Q: What does GGA-PBEsol give for gallium aluminum nitride (GaAl₃N₄) (space group Cc, no. 9)?
A: The volume is 11 Å³ per atom.

Task: estimate the vdW-DF-cx result for silver indium telluride (AgInTe₂) (space group R3m, no. 160) (-0.8% equibiaxial strain in (112̄0)).
Answer: volume 33 Å³ per atom
Experiment gives unstrained AgInTe2 (I-42d) a volume of 33.02 Å³/atom (diffraction).

Q: What does GGA-PBE give for Pb2SnTiO6 (space group R3m)?
A: The volume is 13 Å³ per atom.

Q: What does PET-OMat-S (machine-learned potential) give for TiTaAl2 (space group I4/mmm)?
A: The volume is 16 Å³ per atom.

Q: What does GGA-PBEsol give for magnesium scandium aluminum oxide (MgScAlO₄) (space group R3m, no. 160) (+0.8% strain applied along the [112̄0] axis)?
A: The volume is 11 Å³ per atom.

Q: What does GFN1-xTB (tight binding) give for niobium tungsten selenide (NbWSe₄) (space group P6̄m2, no. 187) (-2.4% equibiaxial strain in (0001))?
A: The volume is 18 Å³ per atom.

Task: estimate the WC result for CuO (space group P42/mmc) (+1.2% biaxial strain in the (001) plane).
Answer: volume 11 Å³ per atom
In the lab, unstrained CuO (C2/c) shows a volume of 10.11 Å³/atom (diffraction).

Task: estimate the GGA-PBE result for rhombohedral Ni₃S₂ (+3.6% equibiaxial strain in (112̄0)).
Answer: volume 14 Å³ per atom
In experiments on unstrained Ni3S2 (R32), the volume is 13.60 Å³/atom (diffraction).

Task: estimate the GFN1-xTB (tight binding) result for B6 N5 P1 (space group Cm, no. 8).
Answer: volume 7 Å³ per atom

Q: What does MACE-MPA-0 (machine-learned potential) give for bismuth lead tantalum oxide (BiPb₂TaO₆) (space group P4/mmm, no. 123) (at 12 GPa)?
A: The volume is 14 Å³ per atom.

Q: What does GGA-PBEsol give for zirconium chromium nitride (Zr₄Cr₃N₇) (space group C2/m, no. 12) (-3% strain applied along the [100] axis)?
A: The volume is 10 Å³ per atom.

Task: estimate the MACE-MPA-0 (machine-learned potential) result for MgSn2O4 (space group Imma).
Answer: volume 14 Å³ per atom

Q: What does GGA-PBE give for vanadium tungsten antimonide (VWSb₂) (space group P3̄m1, no. 164)?
A: The volume is 21 Å³ per atom.

Task: estimate the LDA result for Cd5 S3 Se2 (space group R3m, no. 160).
Answer: volume 26 Å³ per atom

Task: estimate the GGA-PBE result for Li2Fe3TeO8 (space group P63mc) (at 4.5 GPa).
Answer: volume 10 Å³ per atom

Q: What does r²SCAN give for rocksalt CrN (space group Fm3̄m, no. 225) (remark: not the ground state; doubtful)?
A: The volume is 9 Å³ per atom.
Experiment gives it a volume of 8.92 Å³/atom (diffraction).

Q: What does PET-OMat-S (machine-learned potential) give for rubidium tin bromide (RbSnBr₃) (space group Pm3̄m, no. 221)?
A: The volume is 41 Å³ per atom.

Q: What does GGA-PBE give for lanthanum iron aluminum oxide (La₂FeAlO₆) (space group R3̄, no. 148)?
A: The volume is 11 Å³ per atom.

Task: estimate the MS2 result for O4 Si1 Ti1 (space group P2/c, no. 13) (at 8 GPa).
Answer: volume 10 Å³ per atom

Task: estimate the PET-MAD-S 1.6 (machine-learned potential) result for the Li-In compound LiIn₃ (space group Pm3̄m, no. 221).
Answer: volume 23 Å³ per atom

Task: estimate the AM05 result for rocksalt PbSe.
Answer: volume 29 Å³ per atom
When it is measured, the volume is 28.71 Å³/atom (diffraction).

Q: What does MACE-MPA-0 (machine-learned potential) give for the Au-Cu-Sn compound AuCuSn₂ (space group Pnnm, no. 58)?
A: The volume is 22 Å³ per atom.

Q: What does GGA-PBEsol give for scandium telluride (ScTe) (space group P6₃/mmc, no. 194) (+3% strain applied along the [112̄0] axis)?
A: The volume is 25 Å³ per atom.
Experimentally, unstrained ScTe (P63/mmc) has a volume of 24.71 Å³/atom (293 K, diffraction).

Task: estimate the PET-OMAD-S+D3(BJ) (machine-learned potential) result for alpha-quartz SiO2 (space group P3221).
Answer: volume 12 Å³ per atom
Experiment gives it a volume of 12.56 Å³/atom (diffraction).

Task: estimate the PET-OMat-S (machine-learned potential) result for the Co-Ir-Al compound CoIrAl₂ (space group Pmma, no. 51).
Answer: volume 13 Å³ per atom

Q: What does GGA-PBE give for gallium aluminum phosphide (GaAlP₂) (space group P4̄m2, no. 115) (at 1.5 GPa)?
A: The volume is 20 Å³ per atom.

Task: estimate the GGA-PBEsol result for Ni6AuHg (space group P-6m2) (+1.5% biaxial strain in the (11-20) plane).
Answer: volume 13 Å³ per atom

Task: estimate the PET-MAD-S 1.6 (machine-learned potential) result for Ge1 O6 Sn1 Zn2 (space group R3, no. 146) (at 4 GPa).
Answer: volume 10 Å³ per atom

Q: What does PET-OMat-S (machine-learned potential) give for hafnium palladium silicide (HfPdSi₄) (space group Amm2, no. 38) (at 4 GPa)?
A: The volume is 15 Å³ per atom.

Task: estimate the GGA-PBE result for the Rh-Ni-Cu compound RhNiCu (space group P3m1, no. 156).
Answer: volume 13 Å³ per atom

Q: What does GGA-PBEsol give for NaCl-type NaBr (at 3 GPa)?
A: The volume is 23 Å³ per atom.
In experiments on NaBr (Fm-3m) at ambient pressure, the volume is 26.65 Å³/atom (305 K, diffraction).

Task: estimate the GGA-PBEsol result for Ge2 Hf1 O8 Si1 (space group Cmm2, no. 35).
Answer: volume 10 Å³ per atom